DFT results

ordered InAs0.75Sb0.25 [#156] by GFN1-xTB (tight binding) => volume 29.7 Å³ per atom
Cs2NaSbCl6 double perovskite [#225] by DFT-PBEsol => volume 30.7 Å³ per atom
B4 ZnO by DFT-PBEsol => volume 11.9 Å³ per atom [lab value: volume 11.80 Å³/atom (diffraction)]
beta-cristobalite SiO2 [#122], pressure: 2 GPa by PET-OMat-S (machine-learned potential) => volume 14.4 Å³ per atom [lab value: SiO2 (P3121) at ambient pressure: volume 12.62 Å³/atom (diffraction)]
Mo2CSi [#187] by DFT-PBE => volume 12.6 Å³ per atom
KLiTe [P4/nmm], +1% uniaxial strain along [001] by DFT-PBEsol => volume 29.2 Å³ per atom [lab value: unstrained KLiTe (P4/nmm): volume 30.12 Å³/atom (diffraction)]
wurtzite HgSe [#186] by DFT-PBEsol => volume 29.0 Å³ per atom [lab value: HgSe (F-43m): volume 28.07 Å³/atom (diffraction)]
GaAl2As3 [#119] by PET-OMAD-S (machine-learned potential) => volume 22.9 Å³ per atom
TiAl3-type NbGa3 by DFT-PBE => volume 16.1 Å³ per atom [lab value: volume 15.69 Å³/atom (diffraction)]
CaC2 [#139], (100)-plane biaxial strain: +0.8% by PET-OMAD-S (machine-learned potential) => volume 15.6 Å³ per atom [lab value: unstrained CaC2 (P-1): volume 16.32 Å³/atom (diffraction)]
NiAs-type PdTe, -1.2% strain applied along the [0001] axis by optB88-vdW => volume 22.7 Å³ per atom [lab value: unstrained PdTe (P63/mmc): volume 21.17 Å³/atom (diffraction)]
NiAs-type SnCu, (0001)-plane biaxial strain: -2.4% by PBE+D3(BJ)+SOC => volume 17.9 Å³ per atom [lab value: unstrained SnCu (P63/mmc): volume 19.33 Å³/atom (diffraction)]